First-principles data

We ran DFT-r2SCAN on Hf4CoAuP2 (space group Pm) and found that its average Bader charge of Hf is 1.59 e, its average Bader charge of Co is -1.47 e, its average Bader charge of Au is -1.69 e and its average Bader charge of P is -1.59 e.
When CaAuGa (space group Imm2) is calculated with DFT-r2SCAN, the cell volume per atom is 21.4 Å³/atom. Experimentally, CaAuGa (Pnma) has a volume of 21.31 Å³/atom (diffraction).
When Pt9CuGa2 (space group P4/mmm) is calculated with DFT-r2SCAN, the position of the reflectivity dip is 740 nm and the reflectance at the dip is 57 %.
When La2InGe (space group Amm2) is calculated with DFT-r2SCAN, the logarithmic volume derivative of the magnetic moment is 0.11 and the bulk modulus −V(∂P/∂V) is 58.0 GPa.